First-principles data

Formula  Space group  Method  Remark  Net magnetic moment [μB/atom]  lab value
CaCu5-type LaNi5  No. 191  r2SCAN meta-GGA  -  0.3  -
mullite-type Bi2Fe4O9  -  PBE0  in its own antiferromagnetic order  0.0  -
KEuSiS4  No. 4  optB86b-vdW  -  0.9  -
IrSi3  No. 186  vdW-DF2  -  0.0  -
C15 ZrZn2  Fd-3m  vdW-DF-cx  -  0.3  saturation moment per atom 0.04 μB (ground state)
CrF2  No. 14  BLYP  in its own antiferromagnetic order  0.0  -
lacunar spinel GaV4Se8  No. 216  PBE+D3  -  0.4  GaV4Se8 (rhombohedral distorted lacunar spinel, R3m): saturation moment per atom 0.06538 μB (1.8 K, SQUID magnetometry)
C15 LuFe2  -  GGA-PBE  -  1.0  saturation moment per atom 1 μB (upper end of the range 2.85-3.00 quoted from two earlier measurements)
B19 TiPd  No. 51  DFT-LDA  -  0.0  -
Mn2ZnAs2  P-3m1  revPBE+D3  D3 may have made this false; in its own antiferromagnetic order  0.0  -
CeCoIn5  No. 123  vdW-DF-cx  -  0.1  -
TlCr5Se8  No. 12  PBE+U  -  1.1  -
A15 Cr3Ir  -  MS2  in its own antiferromagnetic order  0.0  -
312 MAX phase Ti3GeC2  -  r2SCAN0  -  0.1  -
CeRhIn5  No. 123  revPBE+D3  -  0.1  -
CuSO4  No. 62  revPBE+D3  in its own antiferromagnetic order  0.0  -